First-principles data

With r2SCAN meta-GGA, we obtain for Si2Te3 (space group R-3m) a computed electronic band gap of 0.00 eV. Experimentally, Si2Te3 (hexagonal, P-31c) has a band gap of 1.89 eV.
With r2SCAN meta-GGA, we obtain for Ti3GaN4 (space group Pm-3m) a B0 of 265 GPa.
With rVV10, we obtain for Ge3S5Te (space group P31m) a formation energy from the elements of -0.20 eV per atom.
With HSE06 hybrid DFT, we obtain for PtNiCuAl3 intermetallic (space group P4mm) an average volume per atom of 13.1 Å3/atom.
With MACE-MPA-0 (machine-learned potential), we obtain for ZnGeAs2 (space group Pna2_1) an average volume per atom of 23.5 Å3/atom. In the lab, ZnGeAs2 (I-42d) shows a volume of 22.40 Å³/atom (diffraction).
With DFT-LDA, we obtain for cesium silver bromide (Cs3Ag2Br) (space group P4/mmm) a c44 of 11.69 GPa, a Hill-averaged Poisson ratio of 0.269, a longitudinal sound velocity vl (polycrystalline) of 2.270 km/s, an isotropic aggregate VS of 1.276 km/s and an elastic-constant Debye temperature TD of 127.5 K.
With GGA-PBEsol, we obtain for Cu2MgSiSe2Te2 (space group C2) (remark: without LO-TO splitting) a highest optical phonon frequency at Γ of 380 cm-1.
Calculations on TaW3 intermetallic (space group P4/mmm) with RPA@r2SCAN yield a formation energy from the elements of -0.08 eV per atom.
With MS-PBEl, we obtain for lanthanum copper oxide (La3CuO6) (space group P2/m) a harmonic average of the effective mass of holes over crystal directions of 2.786 m_0.
With HSE06 hybrid DFT, we obtain for Ti3IrPdIn3 intermetallic (space group P-6) an average volume per atom of 17.8 Å3/atom.
Calculations on AuSn intermetallic (space group I4/mmm) with PET-MAD-S 1.6 (machine-learned potential) yield an average volume per atom of 23.5 Å3/atom. In the lab, AuSn (P63/mmc) shows a volume of 22.35 Å³/atom (diffraction).
Calculations on Ag2In2Zr2Te5Se (space group Pm) with r2SCAN meta-GGA yield a maximum phonon frequency at Γ (simulation cell) of 204.0 cm-1 and an E_mix (ref. AgInZrTe3 and AgInZrSe3, both P21/m) of 3.982 meV per atom.
Calculations on ZnGeN2 (space group R-3m) ((10-10) biaxial strain, ε∥ = +2%, ε⊥ = 0) with HSE06 hybrid DFT yield a computed electronic band gap of 1.86 eV. When unstrained ZnGeN2 (orthorhombic, Pna21) is measured, the band gap is 3.3 eV (direct).
With HSE06 hybrid DFT, we obtain for Cd4Zn3S6Se (space group R3m) (at 2 GPa) a wavenumber of the lowest-lying optical phonon at the Brillouin zone centre (negative if imaginary) of 24.55 cm-1.
Calculations on NbMnPt2 intermetallic (space group I4/mmm) with RPA@PBEsol (remark: not the ground state; doubtful: it includes the strain energy of another functional's geometry) yield a formation energy from the elements of -0.64 eV per atom.
With HSE06 hybrid DFT, we obtain for cobalt magnesium carbide (Co3MgC) (space group Pm-3m) (lattice fixed to that of Co3ZnC) a computed electronic band gap of 0.00 eV.
Calculations on magnesium zinc oxide (Mg3Zn4O7) (space group R3m) with r2SCAN meta-GGA yield an average volume per atom of 11.8 Å3/atom.
With MS-B86bl, we obtain for tantalum zirconium silicide (Ta2ZrSi6) (space group C222) a formation energy from the elements of -0.46 eV per atom.
Calculations on molybdenum tungsten oxide (Mo3WO8) (space group Pm-3m) with GGA-PBEsol (remark: doubtful: the cell and its end members may not have kept one structure) yield an E_mix (ref. MoO2 and WO2, both Fm-3m) of -22.23 meV per atom.
With HSE06 hybrid DFT, we obtain for TeO2 (space group Fdd2) (under +1.5% shear between [100] and [010]) a computed electronic band gap of 4.45 eV. In the lab, unstrained TeO2 (amorphous) shows an optical gap of 3.79 eV (UV optical absorption).
Calculations on lutetium gold fluoride (LuAuF6) (space group R-3) with HSE06 hybrid DFT (remark: doubtful: the result may have an error that comes from the set-up or the analysis) yield a wavenumber of the lowest-lying optical phonon at the Brillouin zone centre (negative if imaginary) of -2693 cm-1.
Calculations on Te2Se (space group R3m) (at 0.5 GPa) with DFT-LDA yield an average volume per atom of 28.3 Å3/atom.
Calculations on In2NAs (space group P3m1) (+3% biaxial strain parallel to (10-10)) with PET-MAD-S 1.6 (machine-learned potential) yield a strain energy per atom of 16.42 meV per atom and an average in-plane stress (σxx + σyy)/2 (tensile > 0) of 4.012 GPa.
With B3LYP, we obtain for Sn6STe5 (space group P-3m1) (-1.5% biaxial strain parallel to (10-10)) (remark: doubtful: the cells may differ in a second way, such as a distortion that only some of them made, so their differences needn't come from the stated change) an average volume per atom of 33.0 Å3/atom.